Computed values

Compound, Space group, System, Method, Result, measured
Ba5La3Zn3TaO15, P63mc, -, r²SCAN, net magnetic moment 0.0 μB per atom, -
Gd3ZnO, Pm-3m, -, r²SCAN, density 8.34 g/cm³; energy above competing phases 75 meV/atom; states at Fermi level 0.53 per eV per atom, -
CaZr2N3, C2/m, -, r²SCAN, volume 13 Å³ per atom, -
ordered Mg0.5Cd0.5In, I4/mmm, -, r2SCAN+rVV10, highest plasma frequency of any direction 9.62 eV, -
Y3Sc4Se8, R-3m, -, r²SCAN, contrast of the reflectance between polarisations at 633 nm 3 points; mean ε2 of the transitions between bands from 800 to 2500 nm 5.6; mean absorption of a small sphere in water from 700 to 1350 nm 28.1 μm² per μm³; mean absorption of a small sphere in water from 400 to 700 nm 13.8 μm² per μm³, -
Sc2TeSe2, Immm, -, HSE06+D3, volume 25 Å³ per atom, -
CsRbCdSnTe4, P-42c, -, r2SCAN+rVV10, formation energy -0.8 eV per atom, -
BiSn4PTe4, R3m, (10-17) face, r²SCAN, surface energy 0.3 J/m², -
Sm3Cu2O6, I4/mmm, -, r²SCAN, width of the clear window above the lowest plasmon 0.83 eV; width of the hyperbolic range of photon energy 1.18 eV; chroma C* 11; lightness L* 43; redness a* -9; yellowness b* -7, -
Ca2FeOsO6, P2_1/m, -, r2SCAN+U, density 6.15 g/cm³; energy above competing phases 21 meV/atom, -
La2TiNbO3N3, P2_1, -, HSE06, net magnetic moment 0.0 μB per atom, -
CaTaNbO4, Pma2, temperature: 300, r²SCAN, lattice thermal conductivity along c at 300 K by the Boltzmann equation in r2SCAN 33.63 W/(m K), -
GaBCH3F3, P-3m1, -, r2SCAN+D4, formation energy -1.3 eV per atom, -
half-Heusler LiMgSb, F-43m, -, r2SCAN+rVV10, net magnetic moment 0.0 μB per atom, -
Ba3Dy2Zn2As2O5, P42/mnm, -, r2SCAN+rVV10, formation energy -2.6 eV per atom, -
Al2O3, Pmc2_1, -, r²SCAN, volume 12 Å³ per atom, Al2O3 (R-3c): volume = 8.48 Å³/atom (diffraction)
Pb5Te4I, I4/m, -, r²SCAN, density 7.72 g/cm³; energy above competing phases 85 meV/atom; cohesive energy 2.88 eV/atom; states at Fermi level 0.54 per eV per atom, -
Sr4PtAs2, I-42d, temperature: 300, GGA-PBEsol, lattice thermal conductivity along c at 300 K by the Boltzmann equation in PBEsol 1.16 W/(m K), -
Ag2MgGeS4, Pc, -, r²SCAN, density 4.08 g/cm³; energy above competing phases 0 meV/atom; cohesive energy 3.55 eV/atom, -
Mg19BeSe19S, R3m, "gap: G0W0, wavelength: 589, thickness: 500", r2SCAN with independent particles and G0W0's gap, spread of the onset of absorption between polarisations 0.54 eV; absorption coefficient at 589 nm 0.00 per μm; limiting solar efficiency of a film 500 nm thick 2.3 %; electronic permittivity by independent particles 5.30, -
Mg2HfB6, P6/mmm, (0001) face, r²SCAN, surface energy 1.8 J/m², -
SnGe2Te4, R-3m, -, rev-vdW-DF2, density 6.31 g/cm³; energy above competing phases 33 meV/atom; states at Fermi level 0.65 per eV per atom, -
ordered CdSe1.5S0.5, Cm, (11-1) face, r2SCAN+rVV10, surface energy 0.4 J/m², -
RaHg, Cmcm, -, r²SCAN, net magnetic moment 0.0 μB per atom, -